alpha-Zn3P2 (P42/nmc) was studied in GGA-PBE, where its mean atomic volume equals 19 Å³/atom. In the lab, it shows a volume of 18.59 Å³/atom (diffraction). orthorhombic ZnSiO3 (Ibam) was studied in GLLB-SC, where its electron effective mass m* equals 0.51 m_e. Within GFN1-xTB (tight binding), trigonal ordered GaP0.5As0.5 (P3m1) (-0.8% uniaxial strain parallel to [0001]) is found to have an E(ε) − E(0) of 0.567 meV/atom and a tension-positive uniaxial stress of -0.985 GPa. cubic InSn3 (Fm-3m) was studied in r²SCAN, where its mean atomic volume equals 27 Å³/atom. L12 Pt3Fe (Pm-3m) was studied in GGA-PBE (remark: not the ground state), where its bulk modulus B equals 226 GPa. Al2PAs (Pm) was studied in PET-OMAD-S (machine-learned potential), where its mean atomic volume equals 22 Å³/atom. Within HSE06, monoclinic ordered HgSe0.8Te0.2 (Cm) (keeping the Cd5Se4Te lattice) (remark: doubtful: the step to a band edge, which was taken from another method's bands, may not hold here) is found to have a calculated E_gap of 0.0 eV. Within PBE+rVV10L, monoclinic VPt2Se6 (C2/m) is found to have a net magnetization of 0.2 Bohr magnetons per atom. trigonal Zn3S2Se (P3m1) was studied in GGA-PBEsol, where its electron effective mass m* equals 0.14 m_e. Within HSE06@PBE, cubic ordered Ba0.5Sr0.5HfO3 (Fm-3m) (-3.6% biaxial (001) strain at constant perpendicular cell length) is found to have a calculated lowest direct bandgap of 5.467 eV. tetragonal CaGaN (P4/nmm) was studied in GGA-PBE, where its density of states N(E) averaged over approximately E_F ± 0.2 eV equals 0.146 states/eV per atom. orthorhombic ordered Mg0.5Zn0.5S0.25Te0.75 (Pmm2) (keeping the Mg2Cd2STe3 lattice) was studied in GGA-PBEsol, where its calculated lowest direct bandgap equals 0.988 eV. Within GGA-PBE, trigonal PbZnSe2 (P3m1) is found to have a ΔE_f of -0.5 eV atom⁻¹. cadmium dolomite (Mg0.5Cd0.5CO3) was studied in GGA-PBE, where its lattice parameter a equals 4.846 angstrom, its c-axis lattice parameter equals 15.85 angstrom, its volumetric mass density equals 3.967 g cm⁻³, its mean nearest-neighbor separation equals 1.485 angstrom, its shortest O–neighbor distance in the first coordination shell equals 1.298 angstrom and its maximum first-shell bond length around oxygen equals 1.298 angstrom. Experiment gives it a = 4.782, c = 15.697 Å (powder XRD). Within GGA-PBEsol, a sheet of Sn2SO (+1% biaxial strain in its plane) is found to have a calculated lowest direct bandgap of 1.625 eV. Within vdW-DF, orthorhombic PdSn4 (Ccce) is found to have a mean atomic volume of 27 Å³/atom. In the lab, PdSn4 (Ccce) shows a volume of 23.55 Å³/atom (diffraction).